| compound | space group | case | lab value | theory | remark | result |
|---|---|---|---|---|---|---|
| Ba8Zn7Pd(CO3)8F16 | P-6 | - | - | r2SCAN meta-GGA | - | bulk modulus B 70 GPa |
| NbRhGe | Pnma | face: (2 1 0) | - | r2SCAN+rVV10 | - | minimum surface energy among terminations of the (210) plane 2.17 J/m^2; work function Φ of the (210) surface (lowest-energy termination) 4.79 eV |
| Gd2MgCo2 | Cmmm | - | - | r2SCAN meta-GGA | - | density 6.84 g/cm^3; E_hull (compound itself excluded from the hull) 15 meV per atom; cohesive energy per atom 3.93 eV/atom; DOS at the Fermi level 0.69 per eV per atom |
| MgNiGeO₄ | Imma | v_Ni×, Ni-rich limit | - | r2SCAN+U | - | E_f 5.06 eV |
| TiV₄W | C2/m | spin-paired calculation | - | r2SCAN meta-GGA | - | average volume per atom 14.3 Å3/atom |
| Zr₂Cu₂Ga₃ | Cmcm | - | - | r2SCAN meta-GGA | - | crystal elongation from the Wulff construction 1.06; equilibrium morphology flatness 1.05; relative area of the most exposed facet family in the Wulff construction 31 %; area-weighted mean surface energy from the Wulff construction 1.701 J/m^2; ΔE_f (5 nm particle) -0.291 eV/atom; Wadell sphericity of the Wulff polyhedron 0.96 |
| InAlP₂ | P4̄m2 | vanadium on the In site | - | the study of a defect in HSE06 (with r2SCAN's lattice and size correction) | - | defect acceptor ionization energy E_A − E_V calculated with HSE06 1.66 eV; HSE06 ionization energy of the deepest defect level, measured from the nearer band edge 0.62 eV |
| LaMnO3 | Pnma | (121) surface | - | r2SCAN meta-GGA | - | vacuum work function 4.25 eV |
| CsCl-type MgHg | - | - | - | r2SCAN meta-GGA | - | net spin moment 0.00 μ_B/atom |
| Na2HgSiTe4 | I-4 | (301) surface | - | r2SCAN+rVV10 | perhaps lowered by a distortion | surface energy σ 0.27 J/m^2 |
| Zn2PN3 | Cmc21 | - | - | r2SCAN+rVV10 | - | net spin moment 0.00 μ_B/atom |
| Y₃GaO₆ | Cmc2₁ | - | - | derived from HSE06, and from the study of self-trapping (r2SCAN+rVV10, with the carrier's self-interaction removed), with any spin-orbit correction | - | theoretical self-trapped electron level above the VBM (any SOC correction included in the gap) 3.31 eV |
| Y₄CI₅ (401) | C2/m | - | - | r2SCAN+rVV10 | - | surface energy σ 0.30 J/m^2 |
| MoNCl₃ | P1̄ | - | volume 24.49 Å³/atom (diffraction) | r2SCAN+D4 | - | average volume per atom 25.0 Å3/atom |
| Mn10Ge3Si3 | P-62m | (0001) surface | - | r2SCAN meta-GGA | - | surface energy σ 1.41 J/m^2 |
| Mn₄Ir₇Ge₆ | Im3̄m | - | - | r2SCAN meta-GGA | - | density 12.79 g/cm^3; E_hull (compound itself excluded from the hull) 41 meV per atom; cohesive energy per atom 5.41 eV/atom; DOS at the Fermi level 0.32 per eV per atom |
| Pt₆Cu₂Al | P4₂/mnm | - | - | r2SCAN meta-GGA | - | density 17.22 g/cm^3; E_hull (compound itself excluded from the hull) 3 meV per atom; cohesive energy per atom 5.47 eV/atom; DOS at the Fermi level 0.50 per eV per atom |
| PdCd₇Si₈As₄P₁₂ | P1 | - | - | r2SCAN, harmonic | - | lowest Γ-point optical phonon frequency (r2SCAN, negative if imaginary) 51 cm^-1; highest zone-centre mode frequency from r²SCAN, neglecting LO–TO splitting 490 cm^-1; min. cell-doubling phonon freq. (r2SCAN, imaginary as negative) 44 cm^-1; largest imaginary phonon frequency (r2SCAN, given as negative, 0 if none) 0 cm^-1; maximum phonon frequency (r2SCAN) 494 cm^-1; first moment of the normalized r2SCAN phonon density of states 246 cm^-1 |
| CdBe₂Se₃ | Fdd2 | Na_Cd | - | r2SCAN, against HSE06's band edges | - | acceptor level above the VBM 0.48 eV; ionisation energy of the defect's deepest level with respect to the closer band edge 0.48 eV |
| hexagonal YInO₃ | P6₃cm | - | - | HSE06 hybrid DFT | - | minimum direct CB1–CB2 splitting near the CBM (HSE06, up to 5 eV) 0.90 eV |
| Rb₄SnO₃ | Pbca | - | - | HSE06 hybrid DFT | - | theoretical energy gap 2.98 eV |
| γ-MoC | - | - | density 8.7 g/cm³ (γ, hexagonal) | r2SCAN meta-GGA | - | density 8.66 g/cm^3; E_hull (compound itself excluded from the hull) -58 meV per atom; cohesive energy per atom 6.77 eV/atom; DOS at the Fermi level 0.19 per eV per atom |
| CsTlO₂ | P6₃/mmc | - | - | HSE06 hybrid DFT | - | theoretical energy gap 2.15 eV |
| AgCuHgGeTe4 | I-4 | - | - | the study of doping limits (r2SCAN+rVV10, against HSE06's band edges) | - | upper limit of the Fermi level under n-type doping, measured down from the CBM -0.08 eV; p-type Fermi-level pinning energy above the valence-band maximum -0.05 eV |
| CuCd2InS4 | I-42m | - | - | r2SCAN meta-GGA | - | vertical energy gap from the conduction band edge to the next band up 2.15 eV; smallest energy separation to the next band among states near the valence band maximum 0.00 eV; smallest principal effective mass of holes 1.16 m₀; maximum eigenvalue of the hole effective-mass tensor 1.31 m₀; splitting between the spin-up and spin-down valence band maxima 0.00 eV; splitting between the top two valence bands at the VBM 0.06 eV |
| Zr₂Cr₄Si₅ | Ibam | - | - | r2SCAN meta-GGA | - | ΔH_f -0.48 eV/atom |
| CuGa₃As₂Te₂ | P4̄m2 | - | - | HSE06 with spin-orbit coupling | - | theoretical energy gap 0.76 eV |
| NiSO4 | Cmcm | - | - | r2SCAN+rVV10 | - | bulk modulus B 101 GPa |
| Ti₃NbC₂ | R3̄m | Bᵢ | - | r2SCAN meta-GGA | - | single-atom boron binding energy in the host 1.36 eV; relaxation volume of one B interstitial 7.5 Å3; change in the cell's net magnetic moment due to a single boron interstitial 0.00 μ_B |
| AgInAl₄Se₈ (111̄) | C2 | - | - | r2SCAN meta-GGA | - | surface energy σ 0.50 J/m^2 |
| CrGeSbO₆ | P4̄2₁m | - | - | HSE06 hybrid DFT | - | theoretical energy gap 2.04 eV |
| Ag₃₂Zr₈TeSe₃₁ | Cm | - | - | HSEsol | - | ΔH_f -0.59 eV/atom |